Simulation summary

Task: estimate the DFT-PBEsol result for Nd2CuO4 (neodymium copper oxide) (space group I4/mmm).
Answer: a 3.895 Å, c-axis lattice parameter 11.75 Å, volumetric mass density 7.751 g/cm^3 and average nearest-neighbour interatomic distance 2.148 Å
Experiment gives Nd2CuO4 (I4/mmm) a = 3.94, c = 12.15 Å (tetragonal) and a density of 7.3 g/cm³ (tetragonal).

Task: estimate the DFT-HSE06 result for the Co-Pd compound Co3Pd5 (space group Pmm2) (remark: doubtful: the cell isn't fully relaxed).
Answer: near-Fermi-level density of states (DOS, window half-width ≈ 0.2 eV) 0.380 states/eV per atom, DOS spin polarization near E_F -31.26 % and highest spin magnetic moment among all atomic sites 2.425 μ_B

Q: What does PET-OMAD-S (machine-learned potential) give for the lanthanum bismuth telluride La4Bi3Te (space group Pmmm)?
A: The ΔE vs. I4/mmm order is 2.880 meV atom⁻¹.

Task: estimate the DFT-HSE06 result for the Mg-Mn-Ir-Pt compound MgMnIrPt (space group F-43m) (remark: not the ground state).
Answer: E_f -0.61 eV/atom

Task: estimate the mBEEF result for VRuCoCd (space group P4mm) (remark: doubtful).
Answer: average v_F 2.443 10⁵ m/s

Q: What does DFT-HSE06 give for the cadmium mercury zinc sulfide CdHg2ZnS4 (space group Ama2)?
A: The ΔE vs. I-42m order is 13.56 meV atom⁻¹.

Q: What does DFT-r2SCAN give for the molybdenum tungsten iridium germanide MoWIr6Ge8 (space group R3) (at 8 GPa)?
A: The a is 6.908 Å, the c-axis lattice parameter is 17.06 Å, the volumetric mass density is 14.23 g/cm^3, the average nearest-neighbour interatomic distance is 2.446 Å, the shortest bond length from Ir to its first coordination sphere is 2.433 Å and the maximum first-shell bond length around iridium is 2.496 Å.

Task: estimate the GW (G₀W₀@r2SCAN) result for C8H7ClO2Ru (space group P-1).
Answer: computed E_gap 5.10 eV

Q: What does OFR2 give for the Co-Pt-Pd compound CoPt2Pd (space group P4/mmm) (spins up-down-up-down)?
A: The highest spin magnetic moment among all atomic sites is 1.796 μ_B.

Task: estimate the SCAN+rVV10 result for SSeSn (space group R3m) (remark: doubtful: it relaxed to a cell whose proportions differ from the given one's by over 8%).
Answer: atomic volume 23.9 Å3/atom

Task: estimate the DFT-PBEsol result for the strontium zirconium oxide Sr4Zr3O10 (space group I4/mmm) (+2% uniaxial strain along [110], other dimensions held).
Answer: E_strained − E_unstrained 4.078 meV atom⁻¹ and uniaxial stress σ (positive in tension) 4.733 GPa

Task: estimate the HSE06+D3 result for tungstenite (tungsten disulphide) (space group P63/mmc) (+2.4% shear strain between [11-20] and [1-100]).
Answer: computed lowest direct bandgap 2.368 eV, E_strained − E_unstrained 3.032 meV atom⁻¹ and shearing stress 2.493 GPa
Experimentally, unstrained WS2 (P63/mmc) has a smallest direct gap of 1.97 eV (spectroscopic ellipsometry).

Task: estimate the LAK result for TiSiGe (space group Fdd2) (+2% uniaxial strain along [100]).
Answer: near-Fermi-level density of states (DOS, window half-width ≈ 0.2 eV) 0.326 states/eV per atom

Task: estimate the SCAN result for Co2B (space group P63/mmc) (on the lattice of Pt2B).
Answer: net magnetization 0.90 Bohr magnetons per atom
Experiment gives unstrained Co2B (Al2Cu type, I4/mcm) a saturation moment per atom of 0.507 μB (bulk magnetic measurements).

Task: estimate the rev-vdW-DF2 result for ordered MoS0.5Te1.5 (space group Pm).
Answer: near-Fermi-level density of states (DOS, window half-width ≈ 0.2 eV) 0.361 states/eV per atom

Task: estimate the DFT-HSE06 result for AgZnTe2 (space group I-42d) (+3% uniaxial strain along [110], other dimensions held).
Answer: near-Fermi-level density of states (DOS, window half-width ≈ 0.2 eV) 0.591 states/eV per atom